{"compound": "CaMnF6", "space_group": "R-3", "system": "-1.5% uniaxial strain along [0001]", "method": "DFT (r2SCAN)", "lowest optical phonon at the zone centre (negative if imaginary) [cm⁻¹]": 104.9}
{"compound": "Sr2AgGa3", "space_group": "P-6m2, hexagonal", "method": "DFT (r2SCAN)", "formation energy [eV/atom]": -0.46}
{"compound": "ZrTiTe4Br4", "space_group": "C2", "method": "rVV10", "theoretical band gap [eV]": 0.00}
{"compound": "SrHfSe3", "space_group": "P-1, triclinic", "method": "DFT (r2SCAN)", "mean electron effective mass [m_e]": 0.42}
{"compound": "CdAl2Se4", "space_group": "Cccm, orthorhombic", "method": "hybrid DFT (HSE06)", "remark": "without LO-TO splitting", "highest zone-center phonon frequency [cm-1]": 428}
{"compound": "Li2MgBrCl3", "space_group": "Amm2, orthorhombic", "method": "DFT (r2SCAN)", "mean electron effective mass [m_e]": 0.38}
{"compound": "r-BN", "space_group": "R3m, rhombohedral", "system": "at 3 GPa", "method": "hybrid DFT (HSE06)", "theoretical smallest direct gap [eV]": 6.153, "measured": "BN (hexagonal (layered), P63/mmc): smallest direct gap = 6.42 eV (film, 300 K, photocurrent excitation spectroscopy)"}
{"compound": "stannite-type Cu2ZnGeS4", "system": "-1% biaxial strain in the (001) plane", "method": "M05-2X", "theoretical smallest direct gap [eV]": 4.522, "measured": "unstrained Cu2ZnGeS4 (stannite, I-42m): band gap = 2.25 eV (300 K, direct)"}
{"compound": "Mo2CrMn3", "space_group": "R-3m, rhombohedral", "system": "+1% biaxial strain in the (0001) plane, other dimensions held", "method": "DFT (r2SCAN)", "remark": "without LO-TO splitting", "highest zone-center phonon frequency [cm-1]": 321}
{"compound": "Ga6AlP3Bi4", "space_group": "R3m", "method": "DFT (LDA)", "density of states within about 0.4 eV of the Fermi level [states/eV per atom]": 0.109}
{"compound": "B5N3Sb2", "space_group": "Imm2", "method": "PBEsol+SOC", "density of states within about 0.2 eV of the Fermi level [states/eV per atom]": 0.151}
{"compound": "Ti4IrZn", "space_group": "P4/mmm", "method": "PET-OMat-S (machine-learned potential)", "lowest optical phonon at the zone centre (negative if imaginary) [cm⁻¹]": 104.1}
{"compound": "MgHfZrZn", "space_group": "P4mm", "method": "PET-OMat-S (machine-learned potential)", "lowest optical phonon at the zone centre (negative if imaginary) [cm⁻¹]": 108.4}
{"compound": "Ag2PbO2", "space_group": "C2/c, monoclinic", "method": "DFT (r2SCAN)", "remark": "without LO-TO splitting", "highest zone-center phonon frequency [cm-1]": 482}
{"compound": "Ca3CdO4", "space_group": "Pm-3m", "method": "vdW-DF3-opt1", "theoretical band gap [eV]": 1.22}
{"compound": "CuZn2GaS4", "space_group": "I-4, tetragonal", "method": "hybrid DFT (HSE06)", "theoretical band gap [eV]": 2.46}